Task: estimate the HISS result for Ta at the Al position (Ta_Al) in MgAl₂O₄ in Cmcm, #63 (site fraction 1/12).
Answer: calculated widest gap near the Fermi level 4.117 eV, calculated gap between filled and empty levels 2.733 eV, net spin moment of the cell 2 μB and largest spin moment on one atom 0.912 μB

Task: estimate the DD-r²SCANH result for Se at the Ta position (Se_Ta) in wolframite-type ScTaO₄ (site fraction 1/4).
Answer: calculated widest gap near the Fermi level 2.449 eV, calculated gap between filled and empty levels 2.101 eV, net spin moment of the cell 1 μB and largest spin moment on one atom 0.165 μB

Task: estimate the hybrid DFT (HSE06) result for In at the Ti position (In_Ti) in TiS₂ in I4₁/amd, #141 (site fraction 1/8).
Answer: calculated widest gap near the Fermi level 0.388 eV and calculated gap between filled and empty levels 0.000 eV
Measurements on undoped TiS2 (C6 (CdI2 type), P-3m1) find an optical gap of 0.7 eV (298 K, near-stoichiometric, slightly Ti-rich).

Task: estimate the DFT (PBEsol) result for MgCd3S3Te in Cm.
Answer: calculated widest gap near the Fermi level 0.543 eV and calculated gap between filled and empty levels 0.543 eV

Q: What does DFT (r2SCAN) give for a neutral Se vacancy (V_Se) (next to 3 Pb and 3 Sn) in Pb₂SnSe₂Te in P3m1, #156 (24-atom simulation cell)?
A: The calculated widest gap near the Fermi level is 0.224 eV and the calculated gap between filled and empty levels is 0.224 eV.

Q: What does PBEsol+D3(BJ) give for Bi at the Sn position (Bi_Sn) in SnSi₅C₆ in P4̄m2, #115 (site fraction 1/4)?
A: The calculated widest gap near the Fermi level is 0.942 eV and the calculated gap between filled and empty levels is 0.000 eV.

Task: estimate the DFT (r2SCAN) result for Cu₃PSe₄ in Pmn2₁, #31.
Answer: calculated widest gap near the Fermi level 0.344 eV and calculated gap between filled and empty levels 0.344 eV
Experiment gives Cu3PSe4 (Pmn21) a band gap of 1.35 eV (optical band gap).

Task: estimate the WC result for a neutral O vacancy (site 5 of 6) in SrBiNO5 in P1 (32-atom cell) (remark: doubtful).
Answer: calculated widest gap near the Fermi level 1.224 eV

Task: estimate the hybrid DFT (HSE06) result for Y at the Sc position (Y_Sc) in a sheet of ScSe₂ (site fraction 1/12).
Answer: calculated widest gap near the Fermi level 2.654 eV and calculated gap between filled and empty levels 2.654 eV

Q: What does DFT (r2SCAN) give for neutral antisite vanadium on the Ag sublattice in KAg₂VO₄ in I4̄2m, #121 (32-atom simulation cell)?
A: The calculated widest gap near the Fermi level is 0.655 eV and the calculated gap between filled and empty levels is 0.000 eV.

Q: What does DFT (r2SCAN) give for ScInN2 in C2/c?
A: The calculated widest gap near the Fermi level is 2.136 eV and the calculated gap between filled and empty levels is 2.136 eV.

Q: What does DFT (r2SCAN) give for Si2CN4 in Pc?
A: The calculated widest gap near the Fermi level is 4.918 eV and the calculated gap between filled and empty levels is 4.918 eV.

Task: estimate the hybrid DFT (HSE06) result for a neutral Se interstitial (Seᵢ) in SrYAgSe₃ in C2/m, #12 (36-atom simulation cell).
Answer: calculated widest gap near the Fermi level 1.522 eV and calculated gap between filled and empty levels 1.522 eV

Task: estimate the hybrid DFT (HSE06) result for Bi at the Pb position (Bi_Pb) (site 1 of 2) in SrCaPb₂Te₄ in P2/m, #10 (site fraction 1/8).
Answer: calculated widest gap near the Fermi level 0.870 eV, calculated gap between filled and empty levels 0.611 eV, net spin moment of the cell 1 μB and largest spin moment on one atom 0.474 μB

Task: estimate the hybrid DFT (HSE06) result for Ta at the Zr position (Ta_Zr) in Rb₂Ag₂ZrS₂Se₂ in C2, #5 (site fraction 1/4).
Answer: calculated widest gap near the Fermi level 2.573 eV and calculated gap between filled and empty levels 0.000 eV

Task: estimate the DFT (PBEsol) result for F at the O position (F_O) in Ba₂LaTaO₆ in R3̄, #148 (site fraction 1/18).
Answer: calculated widest gap near the Fermi level 3.731 eV and calculated gap between filled and empty levels 0.000 eV

Q: What does hybrid DFT (HSE06) give for Mg2Al4Si5O18 in Cccm?
A: The calculated widest gap near the Fermi level is 6.722 eV and the calculated gap between filled and empty levels is 6.722 eV.

Q: What does HSE06+D3(BJ) give for Hf2Sn2S7Se in Pm?
A: The calculated widest gap near the Fermi level is 0.867 eV and the calculated gap between filled and empty levels is 0.867 eV.

Task: estimate the TM result for chalcopyrite MgSiP2 in I-42d.
Answer: calculated widest gap near the Fermi level 1.339 eV and calculated gap between filled and empty levels 1.339 eV
As measured, MgSiP2 (I-42d) has a band gap of 2.34 eV (chalcopyrite, UV-vis-NIR transmittance).

Task: estimate the hybrid DFT (HSE06) result for NaBa3BiO6 in R-3c.
Answer: calculated widest gap near the Fermi level 3.657 eV and calculated gap between filled and empty levels 3.657 eV

Task: estimate the hybrid DFT (HSE06) result for PNO in P3₂, #145.
Answer: calculated widest gap near the Fermi level 7.131 eV and calculated gap between filled and empty levels 7.131 eV

Task: estimate the hybrid DFT (HSE06) result for Mg at the Al position (Mg_Al) (site 3 of 3) in InGa₄Al₃N₈ in Cm, #8 (site fraction 1/9).
Answer: calculated widest gap near the Fermi level 2.922 eV and calculated gap between filled and empty levels 0.000 eV

Q: What does DD-r²SCANH give for Br substituting for O (2-fold site) in ZnMoO4 in P2/c (1 in 16)?
A: The calculated widest gap near the Fermi level is 2.806 eV, the calculated gap between filled and empty levels is 2.806 eV, the net spin moment of the cell is 1 μB and the largest spin moment on one atom is 0.497 μB.
In experiments on undoped ZnMoO4 (wolframite, P2/c), the band gap is 3.22 eV.

Q: What does HISS give for Zn at the Cd position (Zn_Cd) in CdSiP₂ in I4̄2d, #122 (25% Zn doping)?
A: The calculated widest gap near the Fermi level is 2.292 eV and the calculated gap between filled and empty levels is 2.292 eV.
Experimentally, undoped CdSiP2 (chalcopyrite, I-42d) has a band gap of 2.2 eV (0 K).

Q: What does DFT (r2SCAN) give for a B dopant on a Zn site in Sc₂ZnSnN₄ in Pm (substitution level 1/4)?
A: The calculated widest gap near the Fermi level is 1.057 eV and the calculated gap between filled and empty levels is 0.000 eV.

Task: estimate the hybrid DFT (HSE06) result for a neutral S vacancy (next to 4 Zn) in HgZn4S2Te3 in Cm (30-atom cell).
Answer: calculated widest gap near the Fermi level 1.595 eV and calculated gap between filled and empty levels 1.595 eV

Task: estimate the hybrid DFT (HSE06) result for C substituting for O in ceria (CeO2) in Fm-3m (6.25% C) (remark: doubtful).
Answer: calculated widest gap near the Fermi level 0.997 eV
Measurements on undoped CeO2 (Fm-3m) find a band gap of 3.19 eV.

Q: What does hybrid DFT (HSE06) give for KAuCl₄ in P2₁/c, #14 (remark: doubtful)?
A: The calculated widest gap near the Fermi level is 2.890 eV.

Q: What does hybrid DFT (HSE06) give for Sn substituting for Ge in Ca2GeS4 in Ama2 (1 in 4)?
A: The calculated widest gap near the Fermi level is 3.733 eV and the calculated gap between filled and empty levels is 3.733 eV.

Task: estimate the DFT (r2SCAN) result for Y substituting for Nb in B-Nb2O5 in C2/c (12.5% Y).
Answer: calculated widest gap near the Fermi level 1.896 eV
Measurements on undoped Nb2O5 (phase not stated) find a band gap of 3.4 eV (approximate).

Task: estimate the MN15 result for a neutral C vacancy (V_C) (site 1 of 4) in TiSi₅C₆ in R3, #146 (48-atom simulation cell) (remark: doubtful).
Answer: calculated widest gap near the Fermi level 2.626 eV

Task: estimate the DFT (r2SCAN) result for Cd₂ZnS₃ in Pmn2₁, #31.
Answer: calculated widest gap near the Fermi level 1.739 eV and calculated gap between filled and empty levels 1.739 eV